Computed values

[optB86b-vdW] TaOsSb in F-43m: cell volume per atom = 19.8 A^3/atom
[r²SCAN+rVV10] AuSn2 in P-3m1: cell volume per atom = 24.2 A^3/atom; vs experimental value: AuSn2 (Pbca): volume = 23.88 Å³/atom (diffraction)
[r2SCAN meta-GGA] PtSnO4 in I4_1md: magnetic moment per atom = 0.00 μB per atom
[r²SCANh] Li2Zn4W4SiO16F6 in C2/m: formation enthalpy = -2.46 eV/atom